Calculated properties

InAlPAs [R3m], +2% biaxial strain in the (0001) plane; GFN1-xTB (tight binding); V/N 24.2 Å³/atom
TiTa2Si6 [C222], -0.8% uniaxial strain along [100]; PBEsol; V/N 14.1 Å³/atom
cubic molybdenum monocarbide; r²SCAN; V/N 10.4 Å³/atom
In3As2Sb [I-4m2]; PET-OMAD-S (machine-learned potential); V/N 30.3 Å³/atom
Cd3S2Se [Cm, no. 8]; PBE; V/N 27.3 Å³/atom
Ti2SnPb3O9 [Cmmm, no. 65]; r²SCAN; V/N 12.7 Å³/atom
h-ScN [P63/mmc]; PBEsol; V/N 13.1 Å³/atom; vs measured: ScN (Fm-3m): volume = 10.94 Å³/atom (diffraction)
Ni6SbS2 [I4mm]; LDA; V/N 12.5 Å³/atom
ordered Ga0.125Al0.875N [P3m1, no. 156], at p = 4.5 GPa; PET-OMat-S+D3(BJ) (machine-learned potential); V/N 10.3 Å³/atom
NbTaCN [P4/mmm, no. 123]; SCAN; V/N 11.0 Å³/atom
GeSi2 [Imm2], at 0.5 GPa; Tersoff (force field); V/N 20.7 Å³/atom
alpha-zirconium, (0001) biaxial strain, ε = -1.2%; LDA; V/N 21.6 Å³/atom; vs measured: unstrained Zr (P63/mmc): volume = 23.28 Å³/atom (diffraction)
ordered Ge0.25Si0.75 [P3m1, no. 156]; r²SCAN; V/N 20.8 Å³/atom
Al2ZnSiN4 [Pm, no. 6]; PBE; V/N 10.7 Å³/atom
In3PAsSb [Cm, no. 8], (100) biaxial strain, ε = +1.2%; SevenNet-l3i5 (machine-learned potential); V/N 31.1 Å³/atom
scandium aluminate (ScAlO3) [Cm, no. 8]; MACE-MPA-0 (machine-learned potential); V/N 11.4 Å³/atom; vs measured: ScAlO3 (Pnma): volume = 9.30 Å³/atom (283 K, diffraction)